Calculated properties

Mo₂W (Fmmm, no. 69), sheared by +3.6% between the [100] and [001] axes by revPBE -> electronic density of states near the Fermi level (within about 0.2 eV) 0.583 states/eV per atom, ⟨vF⟩ 6.983 10⁵ m/s, strain-induced change in total energy 7.750 meV per atom, shear stress τ 4.234 GPa
W2MoO9 (Cmmm) by TPSS (remark: doubtful: the gap is so narrow that the bands may be inverted) -> directionally averaged hole effective mass (harmonic mean) 1.860 mₑ
RuNiSi4 (R-3m) by r2SCAN (remark: doubtful: it includes the strain energy of another functional's geometry) -> enthalpy of formation -0.32 eV per atom
GeScInSe₄ (I4̄m2, no. 119), -1% [001] uniaxial strain by PBEsol (remark: doubtful) -> electronic density of states near the Fermi level (within about 0.2 eV) 0.205 states/eV per atom
MgTe3 (P-421m) by PBEsol -> lattice parameter a 7.771 angstrom, c lattice constant 4.341 angstrom, ρ_calc 5.157 g/cc, average nearest-neighbor distance 2.855 angstrom, min. Mg–1NN distance 2.856 angstrom, longest center-to-vertex distance in the Mg coordination polyhedron 2.856 angstrom
gamma-triphosphorus pentanitride by PBEsol+D3(BJ) -> electron band mass 0.86 mₑ
monoclinic KO₃Cl (P2₁/m, no. 11) by HSE06@PBE -> calculated energy band gap 7.19 eV [experimental value: band gap 8.0 eV (reflection and photoemission yield spectra)]
ordered Ba₀.₅Ca₀.₅TiO₃ (Pm, no. 6) by rigid-ion Morse (force field) (remark: doubtful) -> volume 12.1 Å³ per atom
AgNa₂I₃ (P3̄m1, no. 164), +1.6% (0001) biaxial strain by HSE06@PBE -> calculated min. direct gap 3.595 eV
Ge₂Bi₂Te₅ (Cm, no. 8), +1.6% (001) biaxial strain by PBE -> strain-induced change in total energy 3.706 meV per atom, mean biaxial stress (tension positive) 1.142 GPa
europium(II) telluride (Fm3̄m, no. 225) by r²SCAN+rVV10 -> volume 34.2 Å³ per atom [experimental value: volume 35.68 Å³/atom (diffraction)]
HfZr2SnS8 (C2/m) by PBE -> volume 24.1 Å³ per atom
zinc-blende GeC (F-43m), +1.2% uniaxial strain along [111] by GFN1-xTB (tight binding) (remark: without LO-TO splitting) -> highest optical phonon frequency at Γ 598 cm^-1
ordered Si₁.₅Ge₀.₅C (Cm, no. 8) by PET-MAD-S 1.6 (machine-learned potential) -> frequency of the lowest Γ-point optical mode (negative values denote imaginary frequencies) 92.41 cm^-1
titanium mononitride (Fm3̄m, no. 225), at the lattice parameters of ZrN by r²SCAN+SOC -> electronic density of states near the Fermi level (within about 0.2 eV) 0.589 states/eV per atom, ⟨vF⟩ 5.431 10⁵ m/s
Ti₂CN (P4/mmm, no. 123), -0.8% [100] uniaxial strain by PBE -> volume 9.8 Å³ per atom
NbTaCN (R3m, no. 160) by PBEsol -> electronic density of states near the Fermi level (within about 0.2 eV) 0.297 states/eV per atom, ⟨vF⟩ 7.865 10⁵ m/s
eta2-CuAl (C2/m, no. 12), starting from the C2/m structure by LDA -> min. NN distance for Cu 2.349 angstrom
BiNbLi₂O₆ (R3, no. 146), -1.5% (0001) biaxial strain by PET-MAD-S 1.6+D3(BJ) (machine-learned potential) -> volume 11.2 Å³ per atom
GeTi2O6 (C222) by SevenNet-0 (machine-learned potential) -> frequency of the lowest Γ-point optical mode (negative values denote imaginary frequencies) -38.20 cm^-1
V₄NbC₃ (P6₃/mmc, no. 194), under 5 GPa by GFN1-xTB (tight binding) -> volume 9.8 Å³ per atom
chalcopyrite cadmium silicon arsenide (I4̄2d, no. 122) by LDA (remark: without LO-TO splitting) -> highest optical phonon frequency at Γ 388 cm^-1
CoPtFeMn (Pmmm, no. 47), +0.5% (100) biaxial strain by PBEsol -> calculated energy band gap 0.00 eV
PdP2 (C2/c) by PET-OMat-S (machine-learned potential) -> volume 17.1 Å³ per atom
Nb₂O₃Se (P3m1, no. 156), +3% (0001) biaxial strain by PBE+D3(BJ) -> volume 14.8 Å³ per atom
SnAl₂PbO₆ (Fm3̄m, no. 225), at the lattice parameters of PbV₂SnO₆ by r²SCAN+rVV10 -> electronic density of states near the Fermi level (within about 0.2 eV) 0.609 states/eV per atom
MoAs2 (Pa-3) by PET-OMat-S (machine-learned potential) -> enthalpy of formation 0.38 eV per atom
MoLaCsO₅ (P4/nmm, no. 129) by PBEsol -> bulk modulus B0 38 GPa
ordered CdSe₀.₅Te₀.₅ (R3̄m, no. 166), sheared by +3% between the [11̄00] and [0001] axes by r2SCAN -> calculated energy band gap 0.00 eV
NiMg₃C₄ (Immm, no. 71) by PBEsol -> ρ_calc 3.549 g/cc, average nearest-neighbor distance 1.809 angstrom, lattice parameter a 3.316 angstrom, b-axis length 4.323 angstrom, c lattice constant 11.73 angstrom, average distance from the Mg site to its first coordination shell 2.323 angstrom
Co₃LaB₄O₁₂ (R32, no. 155) by HSEsol -> calculated energy band gap 3.82 eV
hexagonal boron nitride, sheared by +1.8% between the [11̄00] and [112̄0] axes by LDA (remark: doubtful) -> directionally averaged hole effective mass (harmonic mean) 0.927 mₑ